formula	symmetry	case	method	mean atomic volume [A^3/atom]	experiment
Ag2Cu2TeO6	C2/m	-	GGA-PBEsol	14	-
Zr<sub>2</sub>GaS<sub>3</sub> (zirconium gallium sulfide)	P-3m1	at 0.5 GPa	GGA-PBE	20	-
Cd3Ta	I4/mmm	at 8 GPa	GGA-PBE	19	-
L12 Al<sub>3</sub>Li	-	-	LDA	16	-
intermetallic MnGa<sub>4</sub>	Im-3m	-	GGA-PBE	18	-
WO3	P4/nmm	-	BLYP	15	volume = 13.83 Å³/atom (diffraction)
In<sub>2</sub>GaAlS<sub>6</sub> (indium gallium aluminum sulfide)	P-6m2	at 2 GPa	GGA-PBE	21	-
intermetallic TiWAl	Fmm2	-2.4% uniaxial strain along [010]	PET-MAD-S 1.6 (machine-learned potential)	16	-
ordered Ta<sub>0.25</sub>Nb<sub>0.75</sub>Bi	Pmm2	at 1.5 GPa	GGA-PBE	23	-
SnCsBr<sub>2</sub>I	Amm2	+1% uniaxial strain along [001]	PBE+D3(BJ)	43	-
Ta<sub>3</sub>CP<sub>2</sub>	R32	-	GGA-PBE	15	-
marcasite-type iron diselenide	Pnnm	-	r²SCAN	16	volume = 16.51 Å³/atom (148 K, diffraction)
intermetallic Fe<sub>8</sub>Co<sub>5</sub>Pd<sub>3</sub>	Cmm2	-	PET-OMat-S (machine-learned potential)	12	-
Pb<sub>2</sub>TiHfO<sub>6</sub> (lead titanium hafnium oxide)	Pmm2	-	optB88-vdW	14	-
Sr2ZrRuO6	I4/m	-1.6% biaxial strain in the (100) plane	GGA-PBE	13	-
α-cadmium diphosphide	-	-	vdW-DF-C09	23	volume = 23.07 Å³/atom (diffraction)